Simulation summary

RbC (space group Immm) by HSE06 -> formation energy 0.3 eV per atom
tetragonal CuAg2Al (space group I4/mmm) by optB88-vdW -> volume 16 Å³ per atom
monoclinic Sc6AsP2S3 (space group C2/m) by PBEsol -> density of states within about 0.4 eV of the Fermi level 0.374 states/eV per atom, shear modulus (Hill average) 65.88 GPa, Young's modulus (Hill average) 162.7 GPa, highest zone-centre vibration of the computed cell 351.7 cm⁻¹, energy of mixing from Sc2AsS and Sc2PS in the R-3m structure 1.673 meV/atom, Poisson's ratio (Hill average) 0.235
LiAgGa2S4 (space group I-42m), +2.4% biaxial strain in the (001) plane by LDA -> energy relative to the unstrained cell 5.829 meV/atom, mean in-plane stress, positive in tension 1.922 GPa
Ga2CS (space group P-4m2), on the lattice of Al2CS by PBE0 -> calculated smallest direct gap 3.668 eV
B1 PbS by HSEsol -> volume 26 Å³ per atom; vs experimental value: volume 26.15 Å³/atom (diffraction)
tetragonal V2ZnCu (space group P4mm) by HSE06 (remark: doubtful: it includes the strain energy of another functional's geometry) -> formation energy 0.1 eV per atom
cubic Mn2CoAl (space group F-43m), +1.5% shear strain between [110] and [001] by r2SCAN -> mean distance to the nearest neighbour 2.535 Å, shortest distance from Co to its first shell of neighbours 2.531 Å, longest distance from Co to its first shell of neighbours 2.584 Å
monoclinic Rb2YScSe4 (space group P2/m) by PET-OMAD-S (machine-learned potential) -> formation energy -1.7 eV per atom
trigonal Ba3SrTaNbO9 (space group P3m1) by BEEF-vdW -> highest zone-centre vibration of the computed cell 802.2 cm⁻¹
hexagonal LiBeAs (space group P63/mmc) by revTPSS -> density of states within about 0.2 eV of the Fermi level 0.099 states/eV per atom
orthorhombic HCdOF (space group Pnma) by HSE06 -> density 5.016 g/cm³, mean distance to the nearest neighbour 1.511 Å, lattice constant a 11.22 Å, lattice constant b 3.508 Å, lattice constant c 4.993 Å, mean distance from the Cd site to its 6 nearest neighbours 2.291 Å